At the r2SCAN+rVV10 level, WMoO₆ [Pm, No. 6] shows a volume of 12.3 Å³ per atom.
According to DFT-PBEsol, Sc₂TiZnN [P4/mmm, No. 123] has a volume of 15.4 Å³ per atom.
At the SevenNet-l3i5 (machine-learned potential) level, cubic perovskite praseodymium aluminate shows a volume of 10.9 Å³ per atom. Experimentally, PrAlO3 (R-3c) has a volume of 10.78 Å³/atom (diffraction).
At the DFT-PBEsol level, SrAu2Ga [P63/mmc] shows a volume of 22.9 Å³ per atom.
At the DFT-r2SCAN level, CaLaPtSi [Pm, No. 6] shows a volume of 25.1 Å³ per atom.
At the DFT-HSE06 level, In₃GaAl₂P₆ [Cm, No. 8] shows a volume of 22.9 Å³ per atom.
According to DFT-PBEsol, Mg6Ir4ZnCdSi4 [Cm] has a volume of 16.3 Å³ per atom.
At the MACE-MPA-0 (machine-learned potential) level, BaSrRhO₃ [C2/m, No. 12] shows a volume of 16.6 Å³ per atom.
At the Stillinger-Weber (force field) level, CdHg₂Zn₂S₅ [Cm, No. 8] shows a volume of 22.8 Å³ per atom.
According to DFT-PBEsol, Y₄ScAg₅ [P4/mmm, No. 123] has a volume of 22.2 Å³ per atom.
According to vdW-DF-C09, Ag₃O₄ (silver(II,III) oxide) [P2₁/c, No. 14] has a volume of 12.7 Å³ per atom. Experimentally, it has a volume of 12.84 Å³/atom (diffraction).
According to HSE06+D3, InSe [Cmcm] has a volume of 30.3 Å³ per atom.